DFT results

compound & space group & case & expt. & functional & remark & result \\
\hline
orthorhombic Cu2NbZr & Amm2 & - & - & PET-OMat-S (machine-learned potential) & - & formation energy 0.03 eV/atom \\
monoclinic AlFeSc2O6 & C2/m & - & - & GGA-PBEsol & doubtful & largest on-site spin moment 2.022 μB \\
tetragonal Al2Mo & I4/mmm & - & - & revPBE & without LO-TO splitting & maximum zone-center phonon frequency (no LO-TO splitting) 303 1/cm \\
monoclinic NiPt2IrSi4 & Pm & - & - & MACE-MPA-0 (machine-learned potential) & - & bulk elastic modulus 183 GPa \\
V5C2N3 & R-3m & at 8 GPa & - & PET-OMat-S (machine-learned potential) & - & atomic volume 8.7 Å^3/atom \\
tetragonal Ir2VTa & P4/mmm & - & - & PET-OMat-S (machine-learned potential) & without LO-TO splitting & maximum zone-center phonon frequency (no LO-TO splitting) 277 1/cm \\
WS2 & P63/mmc & +2% biaxial strain in the (0001) plane & unstrained WS2 (P63/mmc): volume = 17.68 Å³/atom (diffraction) & GFN1-xTB (tight binding) & - & atomic volume 17.6 Å^3/atom \\
orthorhombic CuAgS & Cmcm & - & volume = 18.00 Å³/atom (diffraction) & PET-OMAD-S+D3(BJ) (machine-learned potential) & doubtful: it relaxed to a cell whose proportions differ from the given one's by over 8% & atomic volume 16.1 Å^3/atom \\
Fe3B2O6 & Pnnm & - & - & PBE+U & - & total magnetic moment per atom 0.00 μ_B/atom \\
Sc3Co2Ge3 & Cmcm & +2% biaxial strain in the (001) plane & - & optB86b-vdW & - & density of states within about 0.4 eV of the Fermi energy 0.710 states/eV per atom \\
cubic HfSr2GeO6 & Fm-3m & - & - & PBEsol+U & doubtful & directionally averaged hole effective mass (harmonic mean) 1.153 m0 \\
orthorhombic Zr2HfSiO8 & Pmm2 & on the lattice of HfZr2TiO8 & - & GGA-PBEsol & - & calculated electronic band gap 1.38 eV \\